Compound, Symmetry, System, Method, Remark, Result, observed
tetragonal SnLi4S4, No. 121, -, DFT (r2SCAN), -, calculated min. direct gap 3.29 eV, "SnLi4S4 (orthorhombic, Pnma): band gap 3.54 eV"
Sc3Ru2Si3, Cmcm, -, DFT (r2SCAN), -, average volume per atom 16.8 A^3/atom, -
orthorhombic AuLu3N, No. 62, no spin, DFT (r2SCAN), -, E_form -1.24 eV/atom, -
trigonal ThLaPN4, No. 164, -, DFT (r2SCAN), -, average volume per atom 14.4 A^3/atom, -
monoclinic Al2NaKS4, No. 4, -, an optimally tuned hybrid, -, calculated bandgap energy 5.87 eV, -
orthorhombic Mn3Ba2As4, No. 38, -, hybrid DFT (HSE06), -, calculated bandgap energy 0.56 eV, -
Na2PdF4, I4/mmm, -, r2SCAN+rVV10, -, average volume per atom 13.1 A^3/atom, -
trigonal Ca3OC2N4, No. 164, -, "r2SCAN, of the electrons alone", -, refractive index (RI) 1.819; optical anisotropy Δn 0.356, -
Cs2SrPbI6, P4/mmm, -, HSEsol, -, magnetic moment per atom 0.00 μ_B/atom, -
trigonal TiLaBO5, No. 144, -, DFT (r2SCAN), -, E_form -3.28 eV/atom, -
MgFeF6, C2, -, r2SCAN+U, the magnetic order is undecided, largest local moment 3.30 μB; Js 0.44 T; ferromagnetic stabilization energy relative to the lowest competing magnetic order 0.0 meV per magnetic atom, -
vacancy-ordered double perovskite PdRb2Br6, -, -, DFT (r2SCAN), -, calculated min. direct gap 0.72 eV, -
cubic Tl3SbS4, No. 217, -, r2SCANh, -, average volume per atom 29.4 A^3/atom, Tl3SbS4 (P1): volume 27.74 Å³/atom (diffraction)
orthorhombic TiPdBa2O5, No. 25, -, DFT (r2SCAN), -, E_form -2.70 eV/atom, -
orthorhombic Sb2Te3, No. 63, -, rev-vdW-DF2, -, crystal density 6.89 g/cm^3; total DOS at the Fermi energy 0.46 per eV per atom, "Sb2Te3 (tetradymite, R-3m): density 6.44 g/cm³"
hexagonal Yb2SrI6, No. 189, -, hybrid DFT (HSE06), -, calculated min. direct gap 3.31 eV, -
tetragonal Mn3Li4GeP2, No. 99, -, DFT (r2SCAN), -, largest local moment 3.86 μB; Js 0.00 T; ferromagnetic stabilization energy relative to the lowest competing magnetic order -401 meV per magnetic atom, -
YZrSn, Pnma, -, DFT (r2SCAN), -, largest local moment 0.72 μB; Js 0.24 T; modulus of the electron spin polarization P(EF) 10 %; ferromagnetic stabilization energy relative to the lowest competing magnetic order 32 meV per magnetic atom, -
Li6Cd3As4, R3m, -, DFT (r2SCAN), -, calculated min. direct gap 0.65 eV, -
half-Heusler SnIrTa, -, -, DFT (r2SCAN), -, average volume per atom 19.8 A^3/atom, -
trigonal U5ON3, No. 156, -, DFT (r2SCAN), -, average volume per atom 14.9 A^3/atom, -
Fe2OF3, Amm2, -, r2SCAN+U, -, average volume per atom 11.6 A^3/atom, -
MoP, I41md, -, DFT (r2SCAN), -, center of gravity of the occupied Mo d-projected DOS -3.43 eV, -
LiNiAlSi, F-43m, -, "the learned potential PET-OMATPES, at its own relaxed structure and not DFT's", -, MLIP-relaxed volume 11.64 A^3/atom; MLFF-predicted E_form after MLFF relaxation -0.386 eV/atom; energy relative to competing phases from a machine-learning potential at its own optimized geometries 91 meV/atom, -